optB88-vdW predicts that an isolated sheet of zirconium tin selenide (ZrSnSe4) (+2% uniaxial strain in its plane, at right angles to a shortest lattice vector, other dimensions held) has a theoretical band gap Eg of 0.00 eV.
HSE06 predicts that hexagonal tin germanide (SnGe) in P63mc, No. 186 (-0.8% uniaxial strain along [11-20]) (remark: doubtful: the step to a band edge, which was taken from another method's bands, may not hold here) has a theoretical band gap Eg of 0.00 eV.
PBE gives NiI2 in C2/m (-2.4% uniaxial strain along [100], other dimensions held) a theoretical band gap Eg of 0.26 eV. Experiment gives unstrained NiI2 (C2/m) a band gap of 1.6 eV (single crystal, 2 K, optical absorption edge).
AM05 predicts that face-centered cubic sodium has a theoretical band gap Eg of 0.00 eV. Measurements on Na (phase not stated) find a band gap of 0 eV (a metal, no gap).
HSE06@PBE gives monoclinic Sb3Se4Br in C2/m, No. 12 a theoretical band gap Eg of 1.23 eV.
HSE06@PBE gives BaZrO2Se in P4/mmm (at 10 GPa) a theoretical band gap Eg of 2.71 eV.
HSEsol gives hexagonal B2NAs in P-6m2, No. 187 a theoretical band gap Eg of 0.00 eV.
HSEsol predicts that rhombohedral niobium molybdenum oxide (Nb2Mo2O11) in R-3m, No. 166 has a theoretical band gap Eg of 3.44 eV.
HSE06 gives vacancy-ordered double perovskite Cs2TeBr6 in Fm-3m a theoretical band gap Eg of 2.63 eV. When it is measured, the optical gap is 2.2 eV (optical).
WC gives cubic intermetallic LiCaCuAl in F-43m, No. 216 (on the lattice of LiCaAgAl) a theoretical band gap Eg of 0.00 eV.
HSE06@PBE gives monoclinic Ge2Si3 in C2/m, No. 12 (-2% biaxial strain in the (001) plane) a theoretical band gap Eg of 0.81 eV.
HSEsol predicts that an isolated sheet of NiIBr has a theoretical band gap Eg of 2.20 eV.
PBEsol gives monoclinic gallium scandium indium nitride (Ga2ScInN4) in P2/m, No. 10 a theoretical band gap Eg of 0.79 eV.
LAK gives rhombohedral Cd4S2SeTe in R3m, No. 160 (+2% biaxial strain in the (0001) plane) a theoretical band gap Eg of 0.64 eV.
PBE gives Zn2SeS in P3m1 (+1% uniaxial strain along [11-20]) a theoretical band gap Eg of 1.52 eV.
HSE06@PBE predicts that orthorhombic barium strontium hafnium oxide (BaSrHf2O6) in Cmmm, No. 65 (+0.75% uniaxial strain along [100]) has a theoretical band gap Eg of 5.36 eV.
HSE06@PBE predicts that monoclinic Ge3Hf3N8 in C2, No. 5 has a theoretical band gap Eg of 2.94 eV.
rVV10 gives tungstenite (tungsten disulfide) in P63/mmc, No. 194 (-0.75% uniaxial strain along [11-20]) a theoretical band gap Eg of 0.95 eV. As measured, unstrained WS2 (P63/mmc) has a band gap of 1.49 eV (scanning tunnelling spectroscopy).
LDA gives trigonal Al4TeSe2S in P3m1, No. 156 (+1.6% uniaxial strain along [1-100]) a theoretical band gap Eg of 0.47 eV.
HSE06@PBE gives monoclinic SnCO4 in Cc, No. 9 (+2% biaxial strain in the (001) plane, other dimensions held) a theoretical band gap Eg of 4.06 eV.
PBEsol gives orthorhombic Ga4P3Sb in Amm2, No. 38 (remark: doubtful: the gap is so narrow that the bands may be crossed or inverted) a theoretical band gap Eg of 0.14 eV.
PBEsol+D3 gives trigonal Cd2SeTe in P3m1, No. 156 (remark: doubtful: the gap is so narrow that the bands may be crossed or inverted) a theoretical band gap Eg of 0.11 eV.
HSE06@PBE gives monoclinic BiNa2SbO4 in C2, No. 5 (C2 order with 100% unlike pairs) a theoretical band gap Eg of 2.06 eV.
r2SCAN+D3(BJ) gives orthorhombic BiCuSeCl2 in Cmcm, No. 63 a theoretical band gap Eg of 0.87 eV. In experiments on BiCuSeCl2 (Pnma), the band gap is 1.33 eV (powder, 300 K, diffuse reflectance).
LDA gives tetragonal intermetallic Mn2PtPd5 in P4/mmm, No. 123 (+1.6% biaxial strain in the (110) plane) a theoretical band gap Eg of 0.00 eV.
HSE06@PBE gives rhombohedral lithium tantalum niobium oxide (Li2TaNbO6) in R3, No. 146 (+1.6% uniaxial strain along [11-20], other dimensions held) a theoretical band gap Eg of 5.39 eV.
HSE06@PBE gives triclinic SbI3Cl8 in P-1, No. 2 a theoretical band gap Eg of 1.81 eV.
PBE gives orthorhombic Al2PAs in Pmn21, No. 31 (+1.6% biaxial strain in the (001) plane) a theoretical band gap Eg of 1.58 eV.
PBE0 gives rhombohedral vanadium molybdenum oxide (V2Mo2O11) in R-3m, No. 166 (-1.5% uniaxial strain along [0001]) a theoretical band gap Eg of 2.44 eV.
LAK gives γ-silicon nitride (at 4 GPa) a theoretical band gap Eg of 4.36 eV. Experimentally, Si3N4 (γ, spinel, Fd-3m) at ambient pressure has a band gap of 5.05 eV.
PBEsol gives rhombohedral strontium aluminum zirconium oxide (SrAl2ZrO6) in R32, No. 155 (at 12 GPa) a theoretical band gap Eg of 3.63 eV.
PBEsol gives trigonal intermetallic Rh3Co7 in P3m1, No. 156 (-1% biaxial strain in the (0001) plane) a theoretical band gap Eg of 0.00 eV.